1. orthorhombic Pd5PtGeSi2 (No. 38): HSE06 (remark: doubtful: it includes the strain energy of another functional's geometry) energy of formation -0.81 eV per atom
2. rhombohedral Pt3TeSe5 (No. 146): rVV10 elastic constant C33 42.24 GPa, elastic constant C44 25.27 GPa, Poisson's ratio (Hill average) 0.266
3. tetragonal Zn6S2Se3Te (No. 115), neutral Te antisite on the Se site (Te(Se)) (site 1 of 2), 24-site supercell: r²SCAN0+SOC computed widest gap near the Fermi level 2.826 eV, computed gap between filled and empty levels 2.826 eV
4. orthorhombic In4IrCa (No. 51), (001) surface, thickness t = 14.9 Å: r²SCAN+SOC work function 3.48 eV
5. MgRh3B (Pm-3m), neutral B interstitial, 35-atom cell: PBEsol density of states within about 0.4 eV of the Fermi level 0.685 states/eV per atom
6. orthorhombic SnCu2Sc2 (No. 65), (110) surface, thickness t = 7.9 Å: r²SCAN+SOC surface energy 1.56 J/m²
7. trigonal Al5InP4Sb2 (No. 156), Te at the Sb position (Te(Sb)) (next to 1 Al and 3 In), 1/6 substitution: LDA density of states within about 0.4 eV of the Fermi level 0.198 states/eV per atom
8. Na3CrO4, (100) film, about 10 Å thick (on the ordered crystal's own axes): PBEsol net moment 0.12 μB per atom
9. tetragonal ZnPtRhTi (No. 119): PBEsol volume 14.0 Å³ per atom
10. Sc2Zr3Zn2 (R3m), Au substituting for Zn (next to 4 Sc, 3 Zn and 4 Zr), 1 in 8: BEEF-vdW (remark: doubtful: the average over energy may be far from the value at the Fermi level itself, and can even change the other way) density of states within about 0.4 eV of the Fermi level 0.796 states/eV per atom
11. monoclinic VNb3N5 (No. 8): PET-MAD-S 1.6 (machine-learned potential) bulk modulus 224 GPa
12. triclinic Al2In5Sb7 (No. 1), neutral In vacancy defect (Vac(In)) (site 3 of 3), 42-site supercell: r2SCAN mean outward shift of the defect site's first shell of neighbours -0.354 Å, largest shift of a host atom 0.419 Å
13. trigonal CuNi3Ca2Si2 (No. 156), (11-20) surface, thickness t = 6.0 Å: r2SCAN surface energy 1.50 J/m²
14. BeZnSeTe (P3m1): TASK computed band gap 2.71 eV
15. orthorhombic SnTi2 (No. 62): PET-OMat-S (machine-learned potential) volume 18.5 Å³ per atom [experiment: SnTi2 (P63/mmc): volume 17.81 Å³/atom (diffraction)]
16. Mg2CdZnTe4 (Pmm2), neutral Te vacancy (next to 2 Cd and 2 Mg), 32-atom cell, from the pure elements: r2SCAN defect formation energy 3.04 eV
17. orthorhombic GeF2 (No. 19): DD-RSH-CAM computed widest gap near the Fermi level 6.699 eV, computed gap between filled and empty levels 6.699 eV
18. rhombohedral ZrLa2CaO6 (No. 148), (11-20) surface, thickness t = 8.9 Å: LDA ionization potential 5.60 eV
19. MoSi2-type Au2Al (I4/mmm), (101) surface, 9.3 Å film: MS0 (remark: doubtful: it includes the strain energy of another functional's geometry) surface energy 1.47 J/m²
20. tetragonal Ga4AuPd3Sr2 (No. 115), Cd at the Ga position (Cd(Ga)) (site 1 of 3), 1/16 substitution: r²SCAN+SOC (remark: doubtful: it includes the strain energy of another functional's geometry) substitution energy 0.45 eV
21. monoclinic Mo2WSSe5 (No. 8), freestanding sheet, thickness 1 layer: rev-vdW-DF2 energy of formation -0.63 eV per atom
22. triclinic TaTe4I (No. 2): HSE06+D3 lattice constant a 6.666 Å, lattice constant b 7.938 Å, lattice constant c 8.633 Å, density 6.952 g/cm³, mean distance to the nearest neighbour 2.865 Å, mean spacing of the layers 6.888 Å
23. cubic IrCa6Sr2 (No. 225), Cu at the Ir position (Cu(Ir)), 1/4 substitution: optB88-vdW density of states within about 0.4 eV of the Fermi level 0.944 states/eV per atom
24. tetragonal In7AsSb6 (No. 119), neutral Sb self-interstitial (Sb(i)), pure-element reservoirs, 28-atom supercell: PET-OMAD-S (machine-learned potential) defect formation energy 1.76 eV
25. tetragonal ZnCu2I4 (No. 121), (101) surface, thickness t = 5.3 Å: HSE06 computed smallest direct gap 3.727 eV [experiment: ZnCu2I4 (I-42m): band gap 3.1 eV (film, optical absorption)]
26. monoclinic WSb2S (No. 12), (110) surface, thickness t = 12.5 Å: r2SCAN ionization potential 4.61 eV
27. monoclinic Sn3TiS8 (No. 10), freestanding sheet, 2-layer slab: r²SCAN+D3(BJ) electron affinity 5.98 eV
28. cubic Ca3PBr3 (No. 221): PET-OMAD-S (machine-learned potential) longitudinal speed of sound in a polycrystal 4.790 km/s, transverse speed of sound in a polycrystal 2.835 km/s, elastic Debye temperature 308.4 K
29. tetragonal SnMg3Se4 (No. 121), (100) surface, thickness t = 12.3 Å: HSEsol ionization potential 6.01 eV
30. tetragonal RhPt2CeB (No. 123): r2SCAN largest spin moment on one atom 0.598 μB
31. PdPtSc2, film with its surfaces parallel to the (110) planes, ~9 Å thick, outermost Pd replaced by Li: HSE06 work function 3.59 eV
32. monoclinic WO2Cl2 (No. 9), freestanding sheet, 2-layer slab: r²SCAN+rVV10 electron affinity 5.85 eV